Computed values

Within HISS, NbP in Pnma is found to have a volume of 15 Å^3/atom. BaSrSnO4 in Cmc21 was studied in SevenNet-0 (machine-learned potential), where its volume equals 16 Å^3/atom. Within rev-vdW-DF2, GeSb4Se7 in P-3m1 is found to have an elastic constant C44 of 29.97 GPa and a ν (Hill average) of 0.233. Li2CdTe2 in P21/m was studied in PBEsol, where its volume equals 26 Å^3/atom. Within MACE-MPA-0 (machine-learned potential), YMn2Co2 in I4/mmm (-1% biaxial strain in the (110) plane) is found to have a ΔE vs. the undeformed cell of 1.629 meV/atom and an average in-plane stress (tensile positive) of -1.669 GPa. NiPd8In5 in Amm2 was studied in r²SCAN, where its density of states within about 0.4 eV of the Fermi energy equals 0.427 states/eV per atom. YCuZnGa2 in I4mm was studied in LDA, where its density of states within about 0.2 eV of the Fermi energy equals 0.388 states/eV per atom. Within r²SCAN, CrMnSb2O8 in Cmmm (+1.5% shear strain between [010] and [100]) is found to have a magnetization M of 0.6 μB/atom. Mg3V2O8 in Cmce was studied in WC (remark: doubtful: it includes the strain energy of another functional's geometry), where its heat of formation equals -2.7 eV per atom. Within optB88-vdW, TiTe3 in P21/m is found to have a density of states within about 0.2 eV of the Fermi energy of 0.353 states/eV per atom. Li2AgF3 in P-3m1 (at 1.5 GPa) was studied in AM05, where its calculated minimum vertical band gap equals 2.350 eV. LaBiIn2O6 in Pmn21 (+1% biaxial strain in the (010) plane, other dimensions held) was studied in r²SCAN, where its calculated minimum vertical band gap equals 3.261 eV. Within HISS+SOC, SnSe in P21/m (-3% uniaxial strain along [100]) is found to have a calculated minimum vertical band gap of 0.910 eV and a directionally averaged hole effective mass (harmonic mean) of 0.120 m_e. When unstrained SnSe (Pnma) is measured, the hole mass is 0.35 m_e (photoemission). When unstrained SnSe (orthorhombic (GeS-type, Pnma)) is measured, the smallest direct gap is 1.07 eV (single crystal, 20 K, photoreflectance). Within LDA, B2 PdAl in Pm-3m (on the lattice of PdGa) is found to have a density of states within about 0.2 eV of the Fermi energy of 0.317 states/eV per atom, an average Fermi velocity of 9.775 10⁵ m/s, an isotropic shear modulus μ (Hill approximation) of 53.58 GPa, a VRH Young's modulus of 145.4 GPa, an elastic constant C11 of 204.3 GPa and an elastic constant C12 of 152.2 GPa. Within rMS-RPBEl, Zr2Ta3Cr in R-3m (+2.4% uniaxial strain along [1-100]) is found to have a reflectance at 589 nm of 60.67 %, a refractive index at 589 nm of 3.861, a k (589 nm) of 3.955, a refractive index at 193 nm of 1.426 and a k (193 nm) of 2.664. Within rev-vdW-DF2, Al6Se5S in P3m1 (at 0.5 GPa) is found to have a volume of 24 Å^3/atom.